Simulation summary

Task: estimate the LDA result for Cd-substituted ZnO in the layered hexagonal phase, kept flat, with Cd at 16.7% cation-site occupancy (stress-free, one quasi-random Zn40Cd8O48 cell) (remark: not checked against measurements).
Answer: lattice constant a 3.434 Å and lattice constant c 4.494 Å

Q: What does HSE06 give for Lu,Ta-codoped polar orthorhombic HfO2 (Pca2₁) with 12.5% Lu and 12.5% Ta on the cation sites (stress-free, one quasi-random Hf24Lu4Ta4O64 cell) (remark: not checked against measurements)?
A: The lattice constant a is 5.253 Å, the lattice constant b is 5.042 Å and the lattice constant c is 5.073 Å.

Task: estimate the r²SCAN+rVV10 result for a SrTiO3-based perovskite alloy with 1 Mg on the Ti sublattice and 2 La on the Sr sublattice per 4 formula units (lowest arrangement found, stress-free, space group P1, pseudocubic axes a ≤ b ≤ c) (remark: not checked against measurements).
Answer: lattice constant a 3.910 Å, lattice constant b 3.911 Å, lattice constant c 3.912 Å, volume per formula unit 59.82 Å³, mean bond angle at the anions that join octahedra 163.4 degrees and largest deviation of a cell angle from 90° 0.3 degrees

Q: What does PBEsol give for TiO2:Al,Ta (rutile, 1 Al_Ti + 1 Ta_Ti in 8 f.u.) (lowest arrangement found, (101) film clamped to the lattice of RuO2, space group P1, the ideal rutile cell's axes) (remark: not checked against measurements; for one orientation of the dopants)?
A: The lattice constant a is 4.611 Å, the lattice constant b is 4.466 Å, the lattice constant c is 2.961 Å, the volume per formula unit is 30.49 Å³ and the largest deviation of a cell angle from 90° is 1.1 degrees.

Task: estimate the r2SCAN result for Y-substituted Al0.83Sc0.17N in the layered hexagonal phase, kept flat, with Y at 2.08% cation-site occupancy (stress-free, one quasi-random Al39Sc8YN48 cell) (remark: not checked against measurements).
Answer: lattice constant a 3.380 Å and lattice constant c 4.240 Å

Task: estimate the r²SCAN+rVV10 result for wurtzite AlN with Sc on 33.3% of the cation sites ((0001) film at 0% biaxial strain, one quasi-random Al32Sc16N48 cell) (remark: not checked against measurements).
Answer: lattice constant a 3.262 Å and lattice constant c 4.996 Å

In the lab, Ca2Pd3Ge (R-3m) shows a = 5.619, c = 12.167 Å (single crystal, single-crystal X-ray diffraction).
Task: estimate the RPBE result for Ca2Pd3Ge (R-3m).
Answer: lattice constant a 5.7322 Å and lattice constant c 12.5503 Å

Task: estimate the PBEsol result for wz-Al0.75Sc0.25N with a cation-site B concentration of 4.17% (stress-free, one quasi-random Al34Sc12B2N48 cell) (remark: not checked against measurements).
Answer: lattice constant a 3.207 Å and lattice constant c 4.949 Å

Q: What does PBEsol give for a rutile cell of 8 TiO2 formula units with 2 Ti replaced with Sc and 1 O atom removed (lowest arrangement found, (110) film clamped to the lattice of SnO2, space group Cm, the ideal rutile cell's axes a ≤ b) (remark: not checked against measurements; for one orientation of the dopants)?
A: The lattice constant a is 4.598 Å, the lattice constant b is 4.661 Å, the lattice constant c is 3.214 Å, the volume per formula unit is 34.44 Å³ and the largest deviation of a cell angle from 90° is 0.4 degrees.

Q: What does r²SCAN+rVV10 give for the polar Pca2₁ phase of Hf0.5Zr0.5O2 with 6.25 cat.% C (stress-free, one quasi-random Hf15Zr15C2O64 cell) (remark: not checked against measurements)?
A: The lattice constant a is 5.246 Å, the lattice constant b is 5.049 Å and the lattice constant c is 5.063 Å.

Q: What does LDA give for a (001) superlattice of rock-salt MgO and BeO (3 and 1 cation planes in turn, stress-free, space group Pmc21, pseudocubic axes a ≤ b) (remark: not checked against measurements; functionals give different space groups)?
A: The lattice constant a is 4.201 Å, the lattice constant b is 4.206 Å, the lattice constant c is 3.918 Å and the volume per formula unit is 17.31 Å³.

Q: What does LDA give for the 8-formula-unit SrTiO3 perovskite supercell with 4 Ca substituted for Sr (one quasi-random cell, (001) film at -1% biaxial strain, space group Pm, pseudocubic axes a ≤ b) (remark: not checked against measurements; for one orientation of the dopants)?
A: The lattice constant a is 3.784 Å, the lattice constant b is 3.784 Å, the lattice constant c is 3.844 Å and the volume per formula unit is 55.05 Å³.

Q: What does r²SCAN+rVV10 give for B1-phase Al0.67Sc0.33N with Lu occupying 16.7% of cation sites (stress-free, one quasi-random Al24Sc16Lu8N48 cell) (remark: not checked against measurements)?
A: The lattice constant a is 4.344 Å.

Q: What does HSE06 give for wurtzite AlN with 8.33% Li and 16.7% Si on the cation sublattice (stress-free, one quasi-random Al36Si8Li4N48 cell) (remark: not checked against measurements)?
A: The lattice constant a is 3.083 Å and the lattice constant c is 4.943 Å.

Task: estimate the r2SCAN result for the polar Pca2₁ phase of HfO2 with 3.12 cat.% Sn (stress-free, one quasi-random Hf31SnO64 cell) (remark: not checked against measurements).
Answer: lattice constant a 5.250 Å, lattice constant b 5.029 Å and lattice constant c 5.061 Å

Q: What does PBEsol give for ZrO2 (polar orthorhombic Pca2₁) doped with K on 6.25% of the cation sublattice and charge-balanced by vacancies on 4.69% of O sites (stress-free, one quasi-random Zr30K2O61 cell) (remark: not checked against measurements; a more distorted form of the stress-free polar phase is lower)?
A: The lattice constant a is 5.274 Å, the lattice constant b is 5.037 Å and the lattice constant c is 5.129 Å.

Task: estimate the PBEsol result for gallium-doped zinc blende AlN, 33.3 at.% on the cation sublattice (stress-free, one quasi-random Al32Ga16N48 cell).
Answer: lattice constant a 4.417 Å

Q: What does r2SCAN give for B-substituted AlN in the layered hexagonal phase, kept flat, with B at 16.7% cation-site occupancy (clamped to the wurtzite phase's (0001) plane at +3% biaxial strain, one quasi-random Al40B8N48 cell) (remark: not checked against measurements)?
A: The lattice constant a is 3.112 Å and the lattice constant c is 4.565 Å.

Task: estimate the PBEsol result for TiO2 (rutile phase, 8-f.u. supercell, 1 Ti replaced with Zr) ((101) film clamped to the lattice of MoO2, space group P1, the ideal rutile cell's axes) (remark: not checked against measurements; for one orientation of the dopants).
Answer: lattice constant a 4.644 Å, lattice constant b 4.846 Å, lattice constant c 2.959 Å, volume per formula unit 33.27 Å³ and largest deviation of a cell angle from 90° 1.8 degrees

Q: What does r2SCAN give for wurtzite GaN with 8.33% Mg and 8.33% Si on the cation sublattice ((0001) film at -2% biaxial strain, one quasi-random Ga40Mg4Si4N48 cell) (remark: not checked against measurements)?
A: The lattice constant a is 3.113 Å and the lattice constant c is 5.221 Å.

Q: What does LDA give for polar o-phase (Pca21) Hf0.5Zr0.5O2 containing uncompensated O vacancies at a site concentration of 3.12% ((001) film at 0% biaxial strain, one quasi-random Hf16Zr16O62 cell) (remark: not checked against measurements)?
A: The lattice constant a is 5.195 Å, the lattice constant b is 4.998 Å and the lattice constant c is 4.992 Å.

Task: estimate the LDA result for a coherent rutile TiO2/SnO2 multilayer with periodic (101) stacking (1 and 1 cation planes in turn, stress-free, space group Pc, the ideal rutile cell's axes) (remark: not checked against measurements).
Answer: lattice constant a 4.620 Å, lattice constant b 4.655 Å, lattice constant c 3.072 Å, volume per formula unit 33.03 Å³ and largest deviation of a cell angle from 90° 0.1 degrees

Task: estimate the PBEsol result for the polar Pca2₁ phase of Hf0.5Zr0.5O2 with 6.25 cat.% Ce ((001) film at -3% biaxial strain, one quasi-random Hf15Zr15Ce2O64 cell) (remark: not checked against measurements).
Answer: lattice constant a 5.103 Å, lattice constant b 4.909 Å and lattice constant c 5.196 Å

In experiments on LaNiC2 (Amm2), a = 3.956, b = 4.563, c = 6.204 Å (on the paper's own axes).
Task: estimate the RPBE result for LaNiC2 (lanthanum nickel carbide) (Amm2) (axes a < b < c).
Answer: lattice constant a 4.031 Å, lattice constant b 4.596 Å and lattice constant c 6.192 Å